Computed values

Crystal  Space group  Case  Method  Poisson's ratio (Hill average)  Longitudinal speed of sound in a polycrystal [km/s]  Transverse speed of sound in a polycrystal [km/s]  Elastic Debye temperature [K]  experiment
CsCl-type CsBr  Pm-3m  -  DFT (PBE)  0.272  2.244  1.256  119.6  Poisson's ratio 0.266 (CsCl structure, polycrystal, 298 K, Voigt-Reuss-Hill average of single-crystal constants, from single-crystal elastic constants), longitudinal speed of sound 2.491 km/s (CsCl type, single crystal, 286 K, Hill average of single-crystal constants, ultrasonic pulse), transverse speed of sound 1.413 km/s (CsCl type, single crystal, 286 K, Hill average of single-crystal constants, ultrasonic pulse), Debye temperature 151 K
lead sulfide  Fm-3m, cubic  keeping the PbSe lattice  DFT (PBEsol)  0.211  3.253  1.969  212.5  unstrained PbS (Fm-3m): transverse speed of sound 2.049 km/s (295 K, Voigt-Reuss-Hill average of measured elastic constants), Debye temperature 227 K (200 K, calorimetric); unstrained PbS (NaCl type, Fm-3m): longitudinal speed of sound 3460 m/s, or 3.46 km/s; unstrained PbS (cubic, Fm-3m): Poisson's ratio 0.27 (polycrystal, 293 K)
rock-salt ScAs  Fm-3m  -  DFT (PBE)  0.240  5.727  3.351  403.5  -
B1 cesium iodide  -  -  DFT-LDA  0.330  2.207  1.112  99.67  CsI (CsCl structure, Pm-3m): longitudinal speed of sound 2.212 km/s (polycrystal, derived from elastic constants and density, VRH average), transverse speed of sound 1.267 km/s (polycrystal, derived from elastic constants and density, VRH average), Debye temperature 126.2 K (0 K, from elastic constants, low-temperature limit); CsI (CsCl type, Pm-3m): Poisson's ratio 0.26
rock salt strontium selenide  -  -  DFT (PBE)  0.230  4.180  2.474  259.2  -
fluorite calcium fluoride  -  16 GPa  DFT (PBEsol)  0.345  7.778  3.779  558.9  CaF2 (Fm-3m) at ambient pressure: Poisson's ratio 0.28 (single crystal, typical value), Debye temperature 474 K (from Debye-type fit to thermal expansion); CaF2 (fluorite, Fm-3m) at ambient pressure: longitudinal speed of sound 6.674 km/s (295.5 K, Hill average of single-crystal constants, pulse ultrasonic), transverse speed of sound 3.66 km/s (polycrystal)
rock-salt AgBr  Fm-3m  -  DFT (PBEsol)  0.406  3.125  1.245  148.1  Poisson's ratio 0.399, longitudinal speed of sound 3.06 km/s (low temperature, LA phonon velocity near zone centre), Debye temperature 144 K (298 K, calorimetric, fitted to room-temperature data)
sodium chloride  -  -  DFT (PBEsol)  0.254  4.588  2.634  310.6  Poisson's ratio 0.252 (halite), longitudinal speed of sound 4.6 km/s (halite), transverse speed of sound 2.61 km/s (Voigt-Reuss-Hill average of measured elastic constants), Debye temperature 308 K (mostly from low-temperature calorimetry)
zinc-blende AlP  F-43m  -  PET-OMAD-S (machine-learned potential)  0.279  7.716  4.272  518.0  Debye temperature 687 K (300 K)
c-boron nitride  -  10 GPa  DFT (PBEsol)  0.136  16.37  10.63  1940  BN (cubic, F-43m) at ambient pressure: Poisson's ratio 0.12 (polycrystal, 298 K); BN (zinc blende, F-43m) at ambient pressure: longitudinal speed of sound 16.42 km/s (average calculated from measured elastic moduli), transverse speed of sound 11200 m/s (orientational average, inelastic X-ray scattering); BN (zincblende, F-43m) at ambient pressure: Debye temperature 1700 K
KTaO3  Pm-3m  at 4 GPa  DFT (PBEsol)  0.248  7.491  4.336  617.9  KTaO3 (Pm-3m) at ambient pressure: Poisson's ratio 0.27; KTaO3 (cubic perovskite, Pm-3m) at ambient pressure: Debye temperature 594 K (from elastic constants, low-temperature limit)
Ca3NSb  Pm-3m  +0.8% uniaxial strain along [001]  DFT (PBEsol)  0.165  5.867  3.716  432.5  -